Crystal & Space group & Method & Remark & Result & expt. \\
\hline
InCo$_{2}$Pr & Pmma & PBEsol & 4f moments left out; the magnetic order is undecided & maximum on-site magnetic moment 1.33 Bohr magnetons; volume magnetization μ$_{0M}$ 0.34 T; magnitude of the spin polarization at the Fermi level 65 %; energy change from FM to the most stable non-FM ordering 3 meV per magnetic atom & - \\
V$_{3}$Te$_{4}$ & C2/m & r2SCAN & - & theoretical density 6.42 g/cm³; E$_{hull}$ (compound itself excluded from the hull) 0 meV atom⁻¹; cohesive energy of the solid 3.89 eV/atom; D(E$_{F}$) 0.60 per eV per atom & - \\
Li4Ni3Ti3Nb2O16 & P1 & r²SCAN+U & - & bulk modulus B 115 GPa & - \\
LiBa2ZnFeN3 & Cc & r2SCAN & - & net magnetic moment μ 0.00 Bohr magnetons per atom & - \\
Cd$_{3}$LaAs$_{3}$ & P6$_{3}$/mmc & r²SCAN+rVV10 & - & average volume per atom 26.1 Å^3/atom & - \\
Cs$_{2}$Al$_{2}$O$_{9}$P$_{2}$ & P-1 & r2SCAN & - & bulk modulus B 32 GPa & - \\
TiNaSe$_{2}$ & R-3m & r2SCAN & the magnetic order is undecided & net magnetic moment μ 0.00 Bohr magnetons per atom & - \\
ScSe5 & P-1 & diffusion Monte Carlo on cohesion (with LDA's fixed nodes, against r²SCAN) & - & DMC correction to E$_{coh}$ -0.07 eV/atom & - \\
BaAl4Se7 & Pc & diffusion Monte Carlo on cohesion (with LDA's fixed nodes) & - & cohesive energy E$_{coh}$ from diffusion quantum Monte Carlo 4.16 eV/atom & - \\
chalcopyrite zinc germanium phosphide & - & the RPA on a second structure type (on r²SCAN's orbitals) & - & RPA relative energy of the α-NaFeO$_{2}$-type phase 415 meV atom⁻¹; abs(ΔE$_{RPA}$) relative to the alpha-NaFeO$_{2}$-type phase 415 meV atom⁻¹ & - \\
IrB$_{3}$(20-21) & P6$_{3}$/mmc & r2SCAN & - & E$_{surf}$ 1.77 J/m^2 & - \\
barium phosphate (Ba$_{3}$(PO$_{4}$)$_{2}$) & R-3m & AFQMC on the volume (with the RPA's size correction) & - & auxiliary-field QMC bulk modulus B 82.2 GPa; equilibrium volume V$_{0}$ from auxiliary-field QMC 14.55 Å^3/atom; volume correction ΔV/V from AFQMC -1.2 % & volume = 14.64 Å³/atom (diffraction) \\